{"formula": "wurtz-stannite Ag2CdSiS4", "xc": "G0W0@r2SCAN", "theoretical QP gap at the G0W0 level [eV]": 2.37, "observed": "band gap = 2.56 eV (powder, diffuse reflectance)"}
{"formula": "orthorhombic Pd5Zn2As", "sg": "#55", "xc": "r2SCAN", "cell volume per atom [Å³ per atom]": 14.6}
{"formula": "HoMnO3", "sg": "Pnma", "case": "(100) surface", "xc": "r2SCAN+rVV10", "remark": "4f levels left out", "CBM depth below vacuum (semi-local functional) [eV]": 3.74, "ionisation potential from a semi-local functional [eV]": 4.59}
{"formula": "triclinic Sc11Nb3O24", "sg": "#1", "xc": "HSE06", "theoretical smallest valence-to-conduction band separation at the same k-point [eV]": 4.84, "theoretical band gap with SOC [eV]": 4.79}
{"formula": "tetragonal NdGaSb2", "sg": "#122", "xc": "r2SCAN+rVV10", "cell volume per atom [Å³ per atom]": 26.5}
{"formula": "Ti3SnO8", "sg": "P2", "case": "(10-1) surface", "xc": "r2SCAN", "ΔE_ads of undissociated H2 at the r²SCAN level [eV]": -0.11}
{"formula": "orthorhombic SrNiAl4", "sg": "#63", "xc": "r2SCAN, from the Fermi surface", "mean intraband plasma frequency [eV]": 4.81}
{"formula": "Hf4N3", "sg": "R3m", "xc": "OFR2", "cell volume per atom [Å³ per atom]": 13.1}
{"formula": "hexagonal MgNi3Rh3P4(10-11) slab", "sg": "#187", "case": "no spin", "xc": "r2SCAN", "surface formation energy [J m-2]": 1.29}
{"formula": "Er3CuGa3", "sg": "C2/m", "xc": "r2SCAN", "remark": "4f moments left out", "total magnetic moment per atom [μ_B/atom]": 0.00}
{"formula": "LaRh3B2", "sg": "P6/mmm", "xc": "r2SCAN", "K_0 [GPa]": 210}
{"formula": "theta-Al2O3(100) slab", "xc": "PBEsol", "VBM depth below vacuum [eV]": 6.86}
{"formula": "orthorhombic CaTiO3", "sg": "#62", "xc": "r2SCAN", "E_f [eV atom⁻¹]": -3.46, "observed": "formation enthalpy = -1658.5 kJ/mol (perovskite, 298 K)"}
{"formula": "Ba7In3O2", "sg": "I4/mmm", "case": "(001) surface", "xc": "r2SCAN", "remark": "on (001), next to Ba and In", "dissociative chemisorption energy of NH3 with fragments on neighbouring sites at the r²SCAN level [eV]": -0.74}
{"formula": "HgGa2Te4", "sg": "I-42m", "case": "(001) surface", "xc": "r2SCAN+rVV10", "remark": "may be polar", "surface formation energy [J m-2]": 0.54}
{"formula": "monoclinic Ba2CdO3", "sg": "#15", "xc": "r2SCAN", "modulus of rigidity (G) [GPa]": 28, "elastic modulus (E) [GPa]": 74}
{"formula": "Ba2MgAsP", "sg": "C2/m", "xc": "r2SCAN", "K_0 [GPa]": 42}
{"formula": "cubic SrCa7In16O32", "sg": "#215", "xc": "r2SCANh", "cell volume per atom [Å³ per atom]": 14.3}
{"formula": "Ba2WO5", "sg": "Pnma", "xc": "r2SCAN", "K_0 [GPa]": 90}
{"formula": "hexagonal La2Pd6P3(21-30) slab", "sg": "#189", "xc": "r2SCAN", "surface formation energy [J m-2]": 1.13}
{"formula": "monoclinic ScMg5Pd6", "sg": "#10", "xc": "r2SCAN", "E_f [eV atom⁻¹]": -0.76}
{"formula": "Mn4Ir7Ge6", "sg": "Im-3m", "xc": "r2SCAN", "remark": "the magnetic order is undecided", "total magnetic moment per atom [μ_B/atom]": 1.09}
{"formula": "orthorhombic Ca6Pd5", "sg": "#71", "xc": "r2SCAN-L", "theoretical bandgap [eV]": 0.00}
{"formula": "In3AlAs4", "sg": "P-43m", "xc": "PBEsol-1/2", "difference between the minimum direct gap and the fundamental gap in PBEsol-1/2 [eV]": 0.00}
{"formula": "Ca3Si2As4", "sg": "P21/c", "xc": "the study of doping limits (r2SCAN, against HSE06's band edges)", "p-type doping limit relative to the valence band maximum [eV]": -0.49, "upper limit of the Fermi level under n-type doping, measured down from the CBM [eV]": -0.313}
{"formula": "monoclinic ZnSiO3 pyroxene", "xc": "r2SCAN", "area fraction of the dominant facet family in the Wulff shape [%]": 23}
{"formula": "tetragonal TbAgSe2", "sg": "#109", "case": "neutral selenium-site vacancy", "xc": "HSE06", "remark": "4f moments left out", "total magnetic moment change ΔM upon vacancy formation [μB]": 0.00}
{"formula": "hexagonal Ti2Ga(11-20) slab", "sg": "#194", "xc": "r2SCAN", "r²SCAN adsorption energy of H [eV]": -1.30, "r²SCAN adsorption energy of S [eV]": -3.39, "difference in adsorption energies (H minus S) at the r²SCAN level [eV]": 2.09}
{"formula": "Ru2O5", "sg": "C2/c", "case": "(301) surface", "xc": "r2SCAN", "work function Φ [eV]": 6.33}
{"formula": "orthorhombic ErSiH", "sg": "#63", "xc": "r2SCAN", "modulus of rigidity (G) [GPa]": 65, "elastic modulus (E) [GPa]": 159}
{"formula": "triclinic Sm3AuO6", "sg": "#2", "xc": "r2SCAN", "crystallographic density D_x [g/cm3]": 8.55, "ΔE vs. competing phases [meV atom⁻¹]": -11}
{"formula": "orthorhombic Ti6ON2", "sg": "#58", "xc": "r2SCAN+rVV10", "cell volume per atom [Å³ per atom]": 12.1}